WRh5 in P-62m | r2SCAN+SOC | average volume per atom 14.0 Å^3/atom
NiPt₂Co in P2/m, under biaxial strain of +1.2% in the (001) plane | HSE12 | average volume per atom 14.0 Å^3/atom
In₂HgSrGe in I4mm | DFT-PBEsol | average volume per atom 26.0 Å^3/atom
Cd₄MgS₂Se₃ in R3m, uniaxial [0001] strain of -4.5% | TM | average volume per atom 26.1 Å^3/atom
BiGaF6 in R-3, -1% biaxial strain in the (11-20) plane | DFT (LDA) | average volume per atom 13.2 Å^3/atom
La4N3 in I4/mmm | DFT (LDA) | average volume per atom 19.9 Å^3/atom
Cs₃At₂IBr₃Cl₃ in Cm | DFT-PBEsol | average volume per atom 37.4 Å^3/atom
RhLi₂CsCl₆ in R3̄ | vdW-DF3-opt2 | average volume per atom 26.6 Å^3/atom
langasite-type Ca₃Al₃Si₂TaO₁₄ | BEEF-vdW | average volume per atom 12.4 Å^3/atom
MnIn2 in P4/mmm | DFT (r2SCAN) | average volume per atom 22.7 Å^3/atom
CdNaPO₄ in I4̄, under biaxial strain of -1.5% in the (100) plane | MACE-MPA-0 (machine-learned potential) | average volume per atom 15.8 Å^3/atom; vs lab value: unstrained CdNaPO4 (Pna21): volume = 12.71 Å³/atom (diffraction)
NiYSiN in P4/nmm | DFT-PBEsol | average volume per atom 13.3 Å^3/atom
Mo₂HfTaP₄ in Pmm2 | PET-OMAD-S (machine-learned potential) | average volume per atom 15.3 Å^3/atom
AgMnCaGe₂ in F222 | GAM | average volume per atom 21.3 Å^3/atom
AcK₂SbTe₄ in P2/m | DFT-PBEsol | average volume per atom 37.6 Å^3/atom
GaPdSrBa in R3m, under an applied pressure of 2 GPa | MS1 | average volume per atom 33.5 Å^3/atom